[optPBE-vdW] GaNbO₄ (gallium niobate) in I-4, tetragonal: calculated minimum direct band gap = 4.703 eV
[r²SCAN0] RhGaF₆ in R-3, rhombohedral, cell parameters taken from InRhF₆: calculated minimum direct band gap = 4.994 eV
[HSE06] TiSiC2 in Pmc21: calculated minimum direct band gap = 1.491 eV
[revPBE0] Ba4PI4Br in C2/m, -0.8% biaxial strain in the (100) plane: calculated minimum direct band gap = 3.160 eV
[PBE0] ZnMg₃O₄ in P3m1, trigonal, (0001) plane strained biaxially by +0.75%: calculated minimum direct band gap = 4.537 eV
[HSE06] CdSb₂ in I4₁22, tetragonal, (110) plane strained biaxially by +1.5%: calculated minimum direct band gap = 0.701 eV
[r²SCAN+SOC] AgGa4AlSe8 in P-42m: calculated minimum direct band gap = 1.131 eV
[HSE06] BiYRa₂O₆ in C2/m, monoclinic: calculated minimum direct band gap = 3.624 eV
[SCAN] HgLiRbTe₂ in I-4m2, tetragonal: calculated minimum direct band gap = 0.809 eV
[r²SCAN] delafossite silver indium oxide in R-3m, rhombohedral, +2.4% strain along [1-100], no Poisson relaxation: calculated minimum direct band gap = 1.428 eV; vs observed: unstrained AgInO2 (3-layer polytype, R-3m): smallest direct gap 3.0 eV (powder, diffuse reflectance)
[DD-RSH-CAM] α-Bi2O3 in P21/c: calculated minimum direct band gap = 4.038 eV; vs observed: Bi2O3 (β, tetragonal, P-421c): band gap 2.58 eV
[HSE06] TaBiBa₄O₈ in Cmmm, orthorhombic: calculated minimum direct band gap = 3.365 eV
[HSE06] SnSr₂O₃F₂ in P4/nmm, tetragonal: calculated minimum direct band gap = 4.215 eV
[r²SCAN+rVV10] Zn₃CdSe₂Te₂ in R3m, rhombohedral: calculated minimum direct band gap = 0.430 eV
[HSE06] Sc₂Cu₂STe₃ in C2, monoclinic: calculated minimum direct band gap = 1.088 eV, directional harmonic mean hole mass ⟨1/m_h*⟩⁻¹ = 0.261 m₀
[revPBE0] Y₄CdSe₇ in Cm, monoclinic: calculated minimum direct band gap = 2.653 eV